Simulation summary

According to r2SCAN meta-GGA, a monoclinic CsPdBr$_3$(010) slab [C2/m] (10.7 Å film) has a calculated minimum direct band gap of 1.668 eV. At the r2SCAN+D3(BJ) level, a freestanding sheet of hexagonal ZrSe$_2$ [P6$_3$mc] (1 layer) shows a calculated minimum direct band gap of 1.444 eV. Experimentally, bulk ZrSe2 (P-3m1) has a smallest direct gap of 1.61 eV. According to DFT-LDA, the (10-11) surface of SrMg2As2 [P-3m1] (13.5 Å film) has a calculated minimum direct band gap of 1.490 eV. According to r2SCAN meta-GGA, a tetragonal RbCaCl$_3$(100) slab [I4/mcm] (7.4 Å film) has a calculated minimum direct band gap of 5.696 eV. According to DFT (PBEsol), a monoclinic CdZn$_2$O$_3$(010) slab [Cc] (15.1 Å film) has a calculated minimum direct band gap of 0.485 eV. At the HISS level, a freestanding sheet of monoclinic SrPb$_2$O$_2$Cl$_2$ [C2/m] (3 layers) shows a calculated minimum direct band gap of 3.985 eV. At the HSE06 hybrid DFT level, an orthorhombic Rb$_2$TlBr$_3$(100) slab [Immm] (9.5 Å film) shows a calculated minimum direct band gap of 4.490 eV. According to N12-SX, a monoclinic Mg$_2$Nb$_2$O$_7$(010) slab [C2/m] (13.1 Å film) has a calculated minimum direct band gap of 5.405 eV. According to HSE03, a tetragonal ordered Ga$_{0.2}$Al$_{0.8}$Sb(100) slab [I$\bar{4}$m2] (6.5 Å film) has a calculated minimum direct band gap of 0.852 eV. As measured, Ga0.2Al0.8Sb (alloy, F-43m) has a band gap of 1.49 eV (300 K, cast ingot, p-type 8.6e17 to 2.8e18 cm-3, optical). At the HSEsol+SOC level, a tetragonal Rb$_2$TeCl$_2$Br$_4$(101) slab [I4/m] (12.2 Å film) shows a calculated minimum direct band gap of 2.852 eV. At the HSE06 hybrid DFT level, an orthorhombic RbTl$_2$F$_7$(100) slab [Cmmm] (6.9 Å film) shows a calculated minimum direct band gap of 4.528 eV. According to DFT (PBEsol), a (11$\bar{2}$0)-cut slab of Sr$_2$BiI (about 10 Å thick (on the ordered crystal's own axes), with As for the outermost Bi) has a calculated minimum direct band gap of 1.024 eV.